First-principles data

According to r2SCAN+rVV10, harmonic, phosphorus (P) (R-3m) has a lowest zone-centre optical mode frequency calculated with r2SCAN (negative if imaginary) of 50 cm⁻¹, a r2SCAN wavenumber of the highest optical mode at Γ excluding the non-analytical term of 449 cm⁻¹, a r2SCAN frequency of the softest cell-doubling mode (imaginary shown as negative) of 24 cm⁻¹, a largest imaginary phonon frequency (r2SCAN, given as negative, 0 if none) of 0 cm⁻¹, a phonon cutoff frequency from r2SCAN of 451 cm⁻¹ and an avg. phonon freq. (DFT, r2SCAN) of 259 cm⁻¹. As measured, P (orthorhombic A17 black phosphorus, Cmce) has a highest zone-centre phonon of 467 cm⁻¹ (Raman).
At the r2SCAN+rVV10, harmonic level, Cs2BaSnTe4 (I-42m) shows a lowest zone-centre optical mode frequency calculated with r2SCAN (negative if imaginary) of 37 cm⁻¹, a r2SCAN wavenumber of the highest optical mode at Γ excluding the non-analytical term of 173 cm⁻¹, a r2SCAN frequency of the softest cell-doubling mode (imaginary shown as negative) of -27 cm⁻¹, a largest imaginary phonon frequency (r2SCAN, given as negative, 0 if none) of -27 cm⁻¹ and a phonon cutoff frequency from r2SCAN of 180 cm⁻¹.
According to r2SCAN+D4, harmonic, LiIrH8 (I-4) has a lowest zone-centre optical mode frequency calculated with r2SCAN (negative if imaginary) of 131 cm⁻¹, a r2SCAN wavenumber of the highest optical mode at Γ excluding the non-analytical term of 2260 cm⁻¹, a r2SCAN frequency of the softest cell-doubling mode (imaginary shown as negative) of 29 cm⁻¹, a largest imaginary phonon frequency (r2SCAN, given as negative, 0 if none) of 0 cm⁻¹, a phonon cutoff frequency from r2SCAN of 2262 cm⁻¹ and an avg. phonon freq. (DFT, r2SCAN) of 944 cm⁻¹.
According to r2SCAN, harmonic, ZrPt (Cmcm) has a lowest zone-centre optical mode frequency calculated with r2SCAN (negative if imaginary) of 89 cm⁻¹, a r2SCAN wavenumber of the highest optical mode at Γ excluding the non-analytical term of 191 cm⁻¹, a r2SCAN frequency of the softest cell-doubling mode (imaginary shown as negative) of -18 cm⁻¹, a largest imaginary phonon frequency (r2SCAN, given as negative, 0 if none) of -18 cm⁻¹ and a phonon cutoff frequency from r2SCAN of 225 cm⁻¹.
At the r2SCAN+rVV10, harmonic level, BiGaO3 (Cm) shows a lowest zone-centre optical mode frequency calculated with r2SCAN (negative if imaginary) of 81 cm⁻¹, a r2SCAN wavenumber of the highest optical mode at Γ excluding the non-analytical term of 656 cm⁻¹, a r2SCAN frequency of the softest cell-doubling mode (imaginary shown as negative) of -35 cm⁻¹, a largest imaginary phonon frequency (r2SCAN, given as negative, 0 if none) of -35 cm⁻¹ and a phonon cutoff frequency from r2SCAN of 735 cm⁻¹.
At the r2SCAN+rVV10, harmonic level, Tl2PdSnSe4 (I4/mcm) (element: Tl) shows a lowest zone-centre optical mode frequency calculated with r2SCAN (negative if imaginary) of 20 cm⁻¹, a r2SCAN wavenumber of the highest optical mode at Γ excluding the non-analytical term of 261 cm⁻¹, a r2SCAN frequency of the softest cell-doubling mode (imaginary shown as negative) of 15 cm⁻¹, a largest imaginary phonon frequency (r2SCAN, given as negative, 0 if none) of 0 cm⁻¹, a phonon cutoff frequency from r2SCAN of 268 cm⁻¹ and an avg. phonon freq. (DFT, r2SCAN) of 112 cm⁻¹.
According to r2SCAN, harmonic, K5Ag2Se2Cl3 (I4/mmm) has a lowest zone-centre optical mode frequency calculated with r2SCAN (negative if imaginary) of 25 cm⁻¹, a r2SCAN wavenumber of the highest optical mode at Γ excluding the non-analytical term of 193 cm⁻¹, a r2SCAN frequency of the softest cell-doubling mode (imaginary shown as negative) of 11 cm⁻¹, a largest imaginary phonon frequency (r2SCAN, given as negative, 0 if none) of 0 cm⁻¹, a phonon cutoff frequency from r2SCAN of 211 cm⁻¹ and an avg. phonon freq. (DFT, r2SCAN) of 106 cm⁻¹.
According to r2SCAN, harmonic, thallium(I) perrhenate (TlReO4) (I4_1/amd) has a lowest zone-centre optical mode frequency calculated with r2SCAN (negative if imaginary) of -28 cm⁻¹, a r2SCAN wavenumber of the highest optical mode at Γ excluding the non-analytical term of 996 cm⁻¹, a r2SCAN frequency of the softest cell-doubling mode (imaginary shown as negative) of -4 cm⁻¹, a largest imaginary phonon frequency (r2SCAN, given as negative, 0 if none) of -28 cm⁻¹ and a phonon cutoff frequency from r2SCAN of 997 cm⁻¹.
At the r2SCAN, harmonic level, Tl3TaS4 (I-43m) shows a lowest zone-centre optical mode frequency calculated with r2SCAN (negative if imaginary) of 25 cm⁻¹, a r2SCAN wavenumber of the highest optical mode at Γ excluding the non-analytical term of 428 cm⁻¹, a r2SCAN frequency of the softest cell-doubling mode (imaginary shown as negative) of -8 cm⁻¹, a largest imaginary phonon frequency (r2SCAN, given as negative, 0 if none) of -8 cm⁻¹ and a phonon cutoff frequency from r2SCAN of 429 cm⁻¹.
At the r2SCAN, harmonic level, TlAuS2 (P4/mbm) (element: Tl) shows a lowest zone-centre optical mode frequency calculated with r2SCAN (negative if imaginary) of -18 cm⁻¹, a r2SCAN wavenumber of the highest optical mode at Γ excluding the non-analytical term of 329 cm⁻¹, a r2SCAN frequency of the softest cell-doubling mode (imaginary shown as negative) of -14 cm⁻¹, a largest imaginary phonon frequency (r2SCAN, given as negative, 0 if none) of -18 cm⁻¹ and a phonon cutoff frequency from r2SCAN of 333 cm⁻¹.
At the r2SCAN, harmonic level, caesium periodate (CsIO4) (I4_1/a) shows a lowest zone-centre optical mode frequency calculated with r2SCAN (negative if imaginary) of 37 cm⁻¹, a r2SCAN wavenumber of the highest optical mode at Γ excluding the non-analytical term of 858 cm⁻¹, a r2SCAN frequency of the softest cell-doubling mode (imaginary shown as negative) of 24 cm⁻¹, a largest imaginary phonon frequency (r2SCAN, given as negative, 0 if none) of 0 cm⁻¹, a phonon cutoff frequency from r2SCAN of 881 cm⁻¹ and an avg. phonon freq. (DFT, r2SCAN) of 305 cm⁻¹.
At the r2SCAN+rVV10, harmonic level, Th(BH4)4 (I-42m) shows a lowest zone-centre optical mode frequency calculated with r2SCAN (negative if imaginary) of 132 cm⁻¹, a r2SCAN wavenumber of the highest optical mode at Γ excluding the non-analytical term of 2534 cm⁻¹, a r2SCAN frequency of the softest cell-doubling mode (imaginary shown as negative) of 62 cm⁻¹, a largest imaginary phonon frequency (r2SCAN, given as negative, 0 if none) of 0 cm⁻¹, a phonon cutoff frequency from r2SCAN of 2539 cm⁻¹ and an avg. phonon freq. (DFT, r2SCAN) of 1140 cm⁻¹.